Simulation summary

Crystal  Symmetry  System  Theory  Remark  Result  lab value
Cs2O8PbS2  R-3m  -  GW (G0W0 from r²SCAN)  -  computed band-gap energy 6.41 eV  -
cotunnite-type CaH2  -  -  r²SCAN  -  elastic Debye temperature θ_D 611.7 K  -
AgMoRh  Imm2  -  PBEsol  -  Poisson's ratio (Voigt–Reuss–Hill average) 0.307; longitudinal wave velocity of the polycrystalline aggregate 5.644 km s⁻¹; isotropic aggregate V_S 2.978 km s⁻¹; elastic Debye temperature θ_D 403.2 K  -
HfPd2Si  P63/mmc  -  GAM  -  formation energy per atom -0.58 eV/atom  -
GaMgRh  P-62m  -  r²SCAN  -  electronic DOS in a window of about ±0.2 eV centered on the Fermi energy 0.358 states/eV per atom  -
Cu4OS3  I-42m  under 5 GPa pressure  PBEsol  -  V/N 14.6 Å^3/atom  -
Mg4Bi2O  I4/mmm  -  HSE06  -  second-order elastic constant C33 107.6 GPa; second-order elastic constant C44 24.31 GPa; Poisson's ratio (Voigt–Reuss–Hill average) 0.286; longitudinal wave velocity of the polycrystalline aggregate 4.008 km s⁻¹; isotropic aggregate V_S 2.194 km s⁻¹; elastic Debye temperature θ_D 267.3 K  -
HgSeSn3Te3  Amm2  -  MS-PBEl  -  formation energy per atom -0.23 eV/atom  -
Br2I4K2NaRh  C2/m  -  r²SCAN  -  formation energy per atom -1.30 eV/atom  -
CuMg3Rh2  P4/mmm  -  PET-OMAD-S (machine-learned potential)  -  formation energy per atom -0.32 eV/atom  -
NNb2Ru  P-6m2  -  HSEsol  -  computed band-gap energy 0.00 eV  -
IrLiS2  P-3m1  -  PBEsol  -  V/N 15.6 Å^3/atom  -
ordered HgS0.5Se0.25Te0.25  Amm2  at the lattice parameters of Cd4S2SeTe  r²SCAN+SOC  doubtful: the gap is so narrow that the bands may be crossed or inverted  computed min. direct gap 0.080 eV  -
BeHg6S2Se5  R3m  -  r²SCAN  without LO-TO splitting  highest optical phonon frequency at Γ 526 cm^-1  -
ordered Ga0.2Al0.8N  I-4  under 5 GPa pressure  r²SCAN  -  relative volume change -2.262 %  -
Li2O4PTl  I-42m  -1.5% [100] uniaxial strain, lateral dimensions fixed  LDA+SOC  -  min. optical phonon freq. at Γ (imag. as negative) 58.45 cm^-1  -
B33 NiTi  -  -  LDA  -  min. optical phonon freq. at Γ (imag. as negative) 156.2 cm^-1  -
SbTeCl  P63mc  -  r²SCAN+D3(BJ)  -  computed min. direct gap 1.138 eV  -
ScCdInO4  R3m  -  r²SCAN  -  hole effective mass m_h* harmonically averaged over directions 2.172 mₑ  -
RbCsHgTe  F-43m  -  PET-OMat-S (machine-learned potential)  -  isotropic shear modulus μ (Hill approximation) 6.78 GPa; E_VRH 16.85 GPa; second-order elastic constant C11 18.07 GPa; second-order elastic constant C12 7.38 GPa; second-order elastic constant C44 7.94 GPa; Poisson's ratio (Voigt–Reuss–Hill average) 0.243  -
CsNaPH  P3m1  at 2 GPa  PBEsol+D4  -  static dielectric constant 9.5  -
S2Si  Ibam  -  PET-MAD-S 1.6 (machine-learned potential)  -  V/N 24.4 Å^3/atom  S2Si (I-42d): volume 21.34 Å³/atom (diffraction)
AuSbSr  P-6m2  -  HSE06  -  electronic DOS in a window of about ±0.2 eV centered on the Fermi energy 0.107 states/eV per atom  -
Al6MoNb  Cmmm  -  LAK  -  formation energy per atom -0.41 eV/atom  -